Within r2SCAN meta-GGA, BaO₄Si₃ (#190) is found to have a volume of 15 Å³/atom.
Ga₄Li₅ (#164) was studied in r²SCAN+rVV10, where its shear modulus equals 44 GPa and its Young's modulus equals 101 GPa.
Ca₂MnO₆Ta (#11) was studied in r²SCAN+U, where its density equals 5.80 g/cm³ and its energy above competing phases equals 13 meV/atom. In the lab, CaMn0.5Ta0.5O3 (alloy, orthorhombic perovskite, Pnma) shows a density of 5.811 g/cm³ (X-ray density).
Hf₄O₃₂OsSr₂₃ (#65) was studied in r2SCAN meta-GGA, where its net moment equals 0.1 μB/atom.
LiLa2SbO6 (P21/c) was studied in r2SCAN meta-GGA, where its volume equals 13 Å³/atom. Measurements on it find a volume of 12.81 Å³/atom (diffraction).
Within HSE06 hybrid DFT, AlCuSe₄Sn (#82) is found to have a computed least direct gap of 1.77 eV, a computed band gap with spin-orbit coupling of 1.71 eV, a density of 4.90 g/cm³ and an energy above competing phases of 5 meV/atom. Experimentally, AlCuSe4Sn (tetragonal) has a band gap of 1.9 eV.
B₂C₂Ca (#140) was studied in HSE06+D3, where its net moment equals 0.0 μB/atom.
The (001) surface of Ca7Zn24PdO32 (P1) was studied in r2SCAN meta-GGA, where its surface energy equals 0.8 J/m2.
the (112) CrB-type AlHf surface was studied in r2SCAN meta-GGA, where its surface energy equals 2.0 J/m2.
Within r2SCAN meta-GGA, the (01-18) surface of ZnGaAsS (R3m) is found to have a surface energy of 0.6 J/m2.
Cd₅SSe₄ (#160) was studied in r²SCAN+rVV10, where its volume equals 28 Å³/atom.
Within r2SCAN meta-GGA, C₂Ta₂Zr (#166) is found to have a shear modulus of 166 GPa and a Young's modulus of 408 GPa.
Within RPBE, the (110) Co₂Ga₃Ti₃ surface (#123) (slab: large) is found to have an adsorption energy of H by RPBE of -0.53 eV, an adsorption energy of OH by RPBE of -0.866 eV and an adsorption energy of H less that of OH by RPBE of 0.34 eV.
Within r2SCAN meta-GGA, the (112) surface of ZrCuGe2 (P4/nmm) is found to have a work function of 4.5 eV.
Within DD-r²SCANH with spin-orbit coupling, BaNpO₄(OH)·H₂O (#2) is found to have an excess of the least direct gap over the band gap by DD-r2SCANH of 0.00 eV.
Within r2SCAN meta-GGA, the (102) GePd₄Si surface (#62) is found to have a surface energy of 1.5 J/m2.